Calculated properties

Q: What does r2SCAN give for SnGeSi18 in Cm?
A: The hole mass (harmonic mean over directions) is 0.237 m_e and the energy of mixing from GeSi9 and SnSi9 in the Cm structure is 0.586 meV/atom.

Task: estimate the vdW-DF-C09 result for the (001) surface of YLaO3 in C2/m (17.2 Å film).
Answer: ionization energy 4.95 eV

Task: estimate the PBEsol result for Sn3GeSi2N8 in Pm.
Answer: lattice constant a 8.233 Å, lattice constant b 3.176 Å, lattice constant c 8.263 Å, density 5.272 g/cm³, mean distance to the nearest neighbour 1.843 Å and β of the conventional cell 119.5 °

Q: What does PBEsol give for Zn2Mg3CdO6 in P1?
A: The mean electron mass is 0.25 m_e.

Task: estimate the r²SCAN+D3(BJ) result for a neutral Cd monovacancy (V_Cd) (11-fold site) in Cd8Au5 in I-43m (26-atom cell) (remark: doubtful).
Answer: density of states within about 0.4 eV of the Fermi level 0.293 states/eV per atom

Q: What does r2SCAN give for the (001) surface of Ti2FeS4 in C2/m (15.0 Å film) (remark: doubtful)?
A: The density of states within about 0.2 eV of the Fermi level is 0.412 states/eV per atom.

Task: estimate the MACE-MPA-0 (machine-learned potential) result for As on the N site (As_N) (site 2 of 4) in ZrHf5N6 in P2/m (1 in 12).
Answer: substitution energy 4.63 eV

Q: What does r2SCAN give for NiCoHfSi2 in I-4m2?
A: The volume is 13.3 Å³/atom.

Q: What does r2SCAN give for the neutral O self-interstitial (O_i) in Zr3HfO8 in I-42m (24-atom cell, from the pure elements) (remark: doubtful: it includes the strain energy of another functional's geometry)?
A: The defect formation energy is 1.72 eV.

Q: What does LDA give for Ge on the Ga site (Ge_Ga) in GaP in P3m1 (1 in 18)?
A: The calculated widest gap near the Fermi level is 0.716 eV and the calculated gap between filled and empty levels is 0.000 eV.
As measured, GaP (phase not stated) has a band gap of 2.26 eV (indirect, p-type).

Task: estimate the LDA result for In4Se3S in Cm (remark: doubtful: the gap is so narrow that the bands may be inverted).
Answer: mean electron mass 0.05 m_e

Q: What does PBE+rVV10L give for the (110) surface of zincblende GaSb (4.4 Å film)?
A: The ionization energy is 4.83 eV.
When the (110) surface of GaSb (F-43m) is measured, the ionisation energy is 4.91 eV ((110) face).

Q: What does MACE-MPA-0 (machine-learned potential) give for InNi6Fe in P4/mmm?
A: The elastic constant C44 is 105.8 GPa.

Q: What does SCAN give for Zr on the La site (Zr_La) in LaB6 in Pm-3m (1 in 4) (remark: doubtful: it includes the strain energy of another functional's geometry)?
A: The substitution energy is 3.29 eV.

Q: What does WC give for Zn4Li4As3P in P-43m (remark: doubtful: it includes the strain energy of another functional's geometry)?
A: The energy of mixing from LiZnP and LiZnAs in the F-43m structure is 3.391 meV/atom.

Task: estimate the r2SCAN result for the (0001) surface of SnO2 in P3121 (8.3 Å film) (remark: doubtful: it includes the strain energy of another functional's geometry).
Answer: surface energy 0.62 J/m2

Task: estimate the LDA result for the (001) surface of galena (PbS) in Fm-3m (8.8 Å film).
Answer: surface energy 0.45 J/m2

Q: What does PBEsol give for zinc-blende GaBi in F-43m?
A: The volume is 31.7 Å³/atom.

Task: estimate the LDA result for a sheet of InTe in R3m (2 layers).
Answer: hole mass (harmonic mean over directions) 1.314 m_e

Task: estimate the PBE result for the (10-10) surface of wurtzite GaN (11.2 Å film).
Answer: calculated band gap 1.48 eV
Experimentally, bulk GaN (P63mc) has a band gap of 3.44 eV (direct).

Q: What does optB88-vdW give for the (100) surface of MoWSi4 in C2/m (7.9 Å film)?
A: The density of states within about 0.2 eV of the Fermi level is 0.507 states/eV per atom.

Task: estimate the LDA result for the (111) surface of vacancy-ordered double perovskite Cs2SnCl6 in Fm-3m (6.0 Å film).
Answer: ionization energy 6.92 eV

Q: What does r2SCAN give for a neutral Ni interstitial in IrPtNi2Si4 in Pm (32-atom cell, from the pure elements) (remark: doubtful: it includes the strain energy of another functional's geometry)?
A: The defect formation energy is 0.64 eV.

Task: estimate the r2SCAN result for the (11-20) surface of CdHgTe2 in P3m1 (4.6 Å film).
Answer: electron affinity 3.38 eV